Zn3Se2S (space group P3m1) | DD-r²SCANH with spin-orbit coupling | computed E_gap 2.89 eV
AlZnSbTe (space group Pca21, #29) | DFT-HSE06 | computed E_gap 2.03 eV
Be16Cu4Pt3Ge (space group R3m, #160) | DFT-r2SCAN | computed E_gap 0.00 eV
GdLa17O24Cl6 (space group P1, #1) | DFT-HSE06 | computed E_gap 4.35 eV
CsSi3BP4 (space group C2/m) | DFT-HSE06 | computed E_gap 2.05 eV
Al2Sc8CsN3Te2 (space group P4/mmm, #123) | DFT-r2SCAN | computed E_gap 0.00 eV
CaTiO3 (space group R3c) | DFT-HSE06 | computed E_gap 4.38 eV; vs experiment: CaTiO3 (Pnma): band gap 3.5 eV (approximate value)
HgBa2Te2 (space group P4/nmm, #129) | G0W0 with spin-orbit coupling | computed E_gap 1.75 eV
CaO3 (space group Aea2, #41) | DFT-HSE06 | computed E_gap 4.67 eV
UPb2O5 (space group P21/c, #14) | HSE06+D3 | computed E_gap 3.13 eV
NbTlB2O6 (space group Pna21, #33) | DFT-HSE06 | computed E_gap 4.80 eV
9R-carborundum (space group R3m, #160) | DFT-HSE06 | computed E_gap 3.19 eV; vs experiment: SiC (hexagonal, P63mc): band gap 3.26 eV
SrSi4O9 (space group C2/m) | DFT-r2SCAN | computed E_gap 5.46 eV
YAlB2O6 (space group C2/c) | DFT-HSE06 | computed E_gap 7.83 eV
delafossite copper(I) gallium oxide | DFT-HSE06 | computed E_gap 2.50 eV; vs experiment: band gap 2.55 eV (powder, optical absorption)
AgAl(CO3)(OH)2 (space group Imma, #74) | DFT-HSE06 | computed E_gap 4.46 eV